DFT results

r2SCAN run on YIrO4 (space group P2/c, No. 13) finished: bulk elastic modulus = 143 GPa
r2SCAN run on parakeldyshite (Na2ZrSi2O7) (space group P-1, No. 2) finished: shear modulus = 39 GPa, elastic modulus = 95 GPa
r2SCAN+rVV10 run on MgPd2Sb (space group Fm-3m) finished: magnetic moment = 0.0 μB per atom
HSE06 run on Li2MgTiO4 (space group I-42m, No. 121) finished: magnetic moment = 0.0 μB per atom
r2SCAN+rVV10, averaged at 300 K run on cubic K2SiF6 (space group Fm-3m) finished: average effective mass of holes = 8.23 m_e
HSE06 run on gallium(II) sulfide (space group Pnnm, No. 58) finished: calculated band gap = 2.6 eV; vs expt.: GaS (P63/mmc): band gap = 2.55 eV (derivative of transmittance and reflectance spectra)
r2SCAN run on Ca8Nb8O24N (space group Pm, No. 6), spin-unpolarized finished: E_f = -3.0 eV atom⁻¹
HSE06 run on Ag2CuSbSe4 (space group I-4, No. 82) finished: calculated direct gap E_g^dir = 0.28 eV, calculated band gap with SOC = 0.22 eV
DD-r2SCANH with spin-orbit coupling run on Cd3(BO3)(PO4) (space group Pna2_1, No. 33) finished: offset of the lowest direct gap above the band gap computed with DD-r²SCANH = 0.12 eV
r2SCAN+rVV10 run on In36OsTe17Se18 (space group Cm, No. 8) finished: mass density = 5.75 g cm⁻³, energy above the lowest-energy combination of other phases = 81 meV per atom, cohesive energy (E_coh) = 3.16 eV atom⁻¹, DOS at the Fermi level = 0.00 per eV per atom
r2SCANh run on Mg4TiN4 (space group P-1, No. 2) finished: calculated band gap = 2.9 eV
r2SCAN+rVV10 run on Y3As2Te (space group P-3m1), interstitial P finished: P binding energy (one added atom) = -2.35 eV, V(host + one P atom) − V(host) = 30.4 Å3, change in total magnetization of the cell upon insertion of one P atom = 0.00 Bohr magnetons
r2SCAN+rVV10 run on Pb4SBr6 (space group Cm, No. 8) finished: E_f = -1.0 eV atom⁻¹
r2SCAN+rVV10 run on CdGeBi2 (space group I-42d, No. 122) finished: volume per atom = 34 Å³/atom
r2SCAN run on Mn2Pd3Sn(101) surface (space group C2/m, No. 12) finished: surface energy per unit area = 1.3 J/m^2
r2SCAN run on Y3Zr2N4 (space group P-3m1, No. 164) finished: surface energy of the most stable facet and termination in the N-rich limit = 1.15 J/m^2, work function Φ for the most stable facet and termination at the N-rich limit = 3.54 eV
r2SCAN run on Cs3Tl2I7 (space group I4/mmm, No. 139) finished: volume per atom = 50 Å³/atom
r2SCAN run on Ni3Ga3Al4 (space group Im-3m, No. 229) finished: mass density = 5.61 g cm⁻³, energy above the lowest-energy combination of other phases = 105 meV per atom, cohesive energy (E_coh) = 4.04 eV atom⁻¹, DOS at the Fermi level = 0.26 per eV per atom
r2SCAN run on CoIr3 (space group Pm-3m, No. 221) finished: calculated band gap = 0.0 eV
r2SCAN+U run on Li4Ni3V2Sb3O16 (space group Cm) (remark: the magnetic order is undecided) finished: maximum local magnetic moment = 1.68 Bohr magnetons, magnetic polarization J = 0.19 T, energy of the lowest non-ferromagnetic order relative to the ferromagnetic state = -23 meV per magnetic atom
DD-r2SCANH with spin-orbit coupling run on Sr3Sb2O8 (space group R-3m, No. 166) finished: calculated band gap = 6.1 eV
r2SCAN+rVV10 run on Pb3Bi2Te6 (space group R-3m, No. 166), neutral tellurium vacancy, under tellurium-rich conditions finished: defect formation energy = 1.9 eV
HSE06 run on MgZn2Te3 (space group Cc) finished: calculated direct gap E_g^dir = 2.48 eV, calculated band gap with SOC = 2.18 eV, mass density = 4.87 g cm⁻³, energy above the lowest-energy combination of other phases = 11 meV per atom
a search for surface states (r2SCAN) run on ordered Ga0.25Al0.75N (space group Pm, No. 6) (remark: may differ on a face or cut of like energy) finished: calculated intrusion of empty surface bands into the bulk gap = 0.89 eV, calculated intrusion of filled surface bands into the bulk gap = 0.33 eV, calculated combined extension of occupied and unoccupied surface states into the gap = 1.22 eV